First-principles data

Hg2Zn3Se3STe (Pm) was studied in r2SCAN, where its ΔH_f equals -0.51 eV atom⁻¹. Within GW (G0W0@r2SCAN), ordered Cd0.5Zn0.5S0.125Se0.875 (Pm) is found to have a computed width of the largest electronic gap close to E_F of 1.755 eV and a computed ε(lowest unoccupied) − ε(highest occupied) of 1.755 eV. The (110) surface of Zr3Fe2Cu (P4/mmm) (8.8 Å film) was studied in PBEsol, where its density of states within about 0.2 eV of the Fermi energy equals 0.856 states/eV per atom. In experiments on undoped ZnSnAs2 (I-42d), the band gap is 0.7 eV (polycrystal, thermal gap from Arrhenius slope of high-temperature conductivity). Within TASK, Ti substituting for Sn in chalcopyrite ZnSnAs2 (I-42d) (25% Ti) is found to have a computed width of the largest electronic gap close to E_F of 1.026 eV and a computed ε(lowest unoccupied) − ε(highest occupied) of 1.026 eV. A P_O center (site 2 of 4) in ordered Sr0.5Ca0.5RuO3 (Amm2) (1 out of 18) was studied in r2SCAN, where its substitution energy E_sub equals 5.07 eV. Within optB88-vdW, the (11-20) surface of Hf2TaC2N (P3m1) (9.6 Å film) is found to have a work function Φ of 3.77 eV. The (10-11) surface of V4Pt (R-3m) (7.0 Å film) was studied in r2SCAN, where its average distance from each atom to its closest neighbor equals 2.334 Å, its vertical distance between the film's topmost and bottommost nuclei equals 5.875 Å and its shortest interatomic distance equals 2.287 Å. Within SOGGA, a V_Y^{0} center (site 3 of 4) in ordered Y3Sc0.5Al0.5N4 (P2/m) (32-site supercell, all Δμ = 0 relative to the elemental phases) (remark: doubtful: it includes the strain energy of another functional's geometry) is found to have a formation energy E_f of 8.75 eV.